Computed values

MACE-MPA-0 (machine-learned potential) predicts that trigonal Ga$_{5}$AlAs$_{5}$Sb (P3m1) has a Voigt–Reuss–Hill shear modulus of 29.76 GPa, a VRH-averaged elastic modulus E of 77.00 GPa, an elastic tensor component C$_{11}$ of 102.6 GPa, an elastic tensor component C$_{12}$ of 46.17 GPa, an elastic tensor component C$_{13}$ of 32.58 GPa and an elastic tensor component C$_{33}$ of 132.2 GPa.

MACE-MPA-0+D3(BJ) (machine-learned potential) gives trigonal LaYAl$_{2}$O$_{6}$ (P$\bar{3}$m1) a Voigt–Reuss–Hill shear modulus of 50.64 GPa, a VRH-averaged elastic modulus E of 136.9 GPa, an elastic tensor component C$_{11}$ of 169.7 GPa, an elastic tensor component C$_{12}$ of 129.4 GPa, an elastic tensor component C$_{13}$ of 138.2 GPa and an elastic tensor component C$_{33}$ of 279.8 GPa.

PET-MAD-S 1.6 (machine-learned potential) predicts that orthorhombic ordered AlP$_{0.25}$As$_{0.75}$ (Amm2) has a Voigt–Reuss–Hill shear modulus of 41.69 GPa, a VRH-averaged elastic modulus E of 104.4 GPa, a Hill-averaged Poisson ratio of 0.253, a calculated Vickers hardness (empirical relation) of 6.295 GPa, a speed of sound (longitudinal, polycrystalline) of 6.102 km s⁻¹ and a polycrystalline shear wave velocity of 3.511 km s⁻¹.

PET-OMAD-S (machine-learned potential) predicts that antifluorite lithium oxide has a Voigt–Reuss–Hill shear modulus of 69.70 GPa, a VRH-averaged elastic modulus E of 161.7 GPa, an elastic tensor component C$_{11}$ of 205.2 GPa, an elastic tensor component C$_{12}$ of 16.42 GPa, an elastic tensor component C$_{44}$ of 56.81 GPa and a Hill-averaged Poisson ratio of 0.160. As measured, it has a Young's modulus of 140 GPa (ceramic), a C11 of 202 GPa (300 K, inelastic neutron scattering), a C12 of 25 GPa and a C44 of 59 GPa (300 K, inelastic neutron scattering).

MACE-MPA-0 (machine-learned potential) predicts that orthorhombic Zn$_{4}$S$_{2}$SeTe (Pmm2) has a Voigt–Reuss–Hill shear modulus of 23.74 GPa, a VRH-averaged elastic modulus E of 62.33 GPa, a Hill-averaged Poisson ratio of 0.313, a speed of sound (longitudinal, polycrystalline) of 4.285 km s⁻¹, a polycrystalline shear wave velocity of 2.236 km s⁻¹ and an elastic Debye temperature θ$_{D}$ of 260.9 K.

MACE-MPA-0 (machine-learned potential) predicts that rock-salt tantalum carbide (Fm$\bar{3}$m) has a Voigt–Reuss–Hill shear modulus of 213.8 GPa, a VRH-averaged elastic modulus E of 541.2 GPa, an elastic tensor component C$_{11}$ of 746.0 GPa, an elastic tensor component C$_{12}$ of 204.4 GPa, an elastic tensor component C$_{44}$ of 182.5 GPa and a Hill-averaged Poisson ratio of 0.266. When TaC (Fm-3m) is measured, the shear modulus is 216 GPa (room-temperature experiment of Brown et al. 1966), the Young's modulus is 560 GPa, the C11 is 595 GPa (B1, single crystal, ultrasonics), the C12 is 150 GPa (B1, single crystal, neutron data), the C44 is 153 GPa (B1, single crystal, ultrasonics) and the Poisson's ratio is 0.24 (298 K).

MACE-MPA-0 (machine-learned potential) predicts that CsCl-type AlRh has a Voigt–Reuss–Hill shear modulus of 103.8 GPa, a VRH-averaged elastic modulus E of 266.2 GPa, an elastic tensor component C$_{11}$ of 318.8 GPa, an elastic tensor component C$_{12}$ of 146.2 GPa, an elastic tensor component C$_{44}$ of 117.4 GPa and a Hill-averaged Poisson ratio of 0.282.

PET-OMat-S (machine-learned potential) predicts that tetragonal ZnPbS$_{2}$ (P4/mmm) has a Voigt–Reuss–Hill shear modulus of 28.77 GPa, a VRH-averaged elastic modulus E of 73.11 GPa, an elastic tensor component C$_{11}$ of 89.96 GPa, an elastic tensor component C$_{12}$ of 47.11 GPa, an elastic tensor component C$_{13}$ of 22.55 GPa and an elastic tensor component C$_{33}$ of 114.2 GPa.

MACE-MPA-0 (machine-learned potential) predicts that LaMnMg2 (P4/mmm) has a Voigt–Reuss–Hill shear modulus of 22.11 GPa, a VRH-averaged elastic modulus E of 53.99 GPa, an elastic tensor component C$_{11}$ of 46.52 GPa, an elastic tensor component C$_{12}$ of 18.37 GPa, an elastic tensor component C$_{13}$ of 28.91 GPa and an elastic tensor component C$_{33}$ of 47.99 GPa.

PET-OMat-S (machine-learned potential) gives hexagonal ordered Ge$_{1.5}$Si$_{1.5}$P$_{4}$ (P$\bar{6}$) a Voigt–Reuss–Hill shear modulus of 23.45 GPa, a VRH-averaged elastic modulus E of 62.16 GPa, an elastic tensor component C$_{11}$ of 85.90 GPa, an elastic tensor component C$_{12}$ of 50.31 GPa, an elastic tensor component C$_{13}$ of 41.19 GPa and an elastic tensor component C$_{33}$ of 96.52 GPa.

MACE-MPA-0 (machine-learned potential) gives ZrNbF6 (Fm-3m) a Voigt–Reuss–Hill shear modulus of 21.82 GPa, a VRH-averaged elastic modulus E of 59.83 GPa, an elastic tensor component C$_{11}$ of 192.9 GPa, an elastic tensor component C$_{12}$ of 19.72 GPa, an elastic tensor component C$_{44}$ of 4.06 GPa and a Γ-point frequency of the computational cell's topmost phonon branch of 475.1 1/cm.

PET-MAD-S 1.6 (machine-learned potential) gives Bi2Sb2SeTe5 (Pm) a Voigt–Reuss–Hill shear modulus of 13.22 GPa, a VRH-averaged elastic modulus E of 33.14 GPa, a Hill-averaged Poisson ratio of 0.253, a speed of sound (longitudinal, polycrystalline) of 2.444 km s⁻¹, a polycrystalline shear wave velocity of 1.405 km s⁻¹ and an elastic Debye temperature θ$_{D}$ of 143.1 K.

PET-OMat-S (machine-learned potential) predicts that monoclinic ordered NiGe$_{0.25}$Si$_{0.75}$ (Pm) has a Voigt–Reuss–Hill shear modulus of 59.69 GPa, a VRH-averaged elastic modulus E of 158.8 GPa, a Hill-averaged Poisson ratio of 0.330, a speed of sound (longitudinal, polycrystalline) of 6.015 km s⁻¹, a polycrystalline shear wave velocity of 3.029 km s⁻¹ and an elastic Debye temperature θ$_{D}$ of 435.8 K.

WC predicts that In2AlSbAs2 (Imm2) has a Voigt–Reuss–Hill shear modulus of 27.60 GPa, a VRH-averaged elastic modulus E of 70.93 GPa, a Hill-averaged Poisson ratio of 0.285, a calculated Vickers hardness (empirical relation) of 4.167 GPa, a speed of sound (longitudinal, polycrystalline) of 4.255 km s⁻¹ and a polycrystalline shear wave velocity of 2.333 km s⁻¹.

PET-MAD-S 1.6 (machine-learned potential) predicts that Sn5C4Ge (R3m) (remark: doubtful: it relaxed to a cell whose proportions differ from the given one's by over 8%) has a Voigt–Reuss–Hill shear modulus of 53.98 GPa, a VRH-averaged elastic modulus E of 138.5 GPa, an elastic tensor component C$_{11}$ of 187.7 GPa, an elastic tensor component C$_{12}$ of 63.92 GPa, an elastic tensor component C$_{13}$ of 59.38 GPa and an elastic tensor component C$_{33}$ of 215.2 GPa.

GFN1-xTB (tight binding) gives monoclinic ordered Si$_{0.5}$Ge$_{0.5}$ (Cm) a Voigt–Reuss–Hill shear modulus of 37.84 GPa and a VRH-averaged elastic modulus E of 97.54 GPa.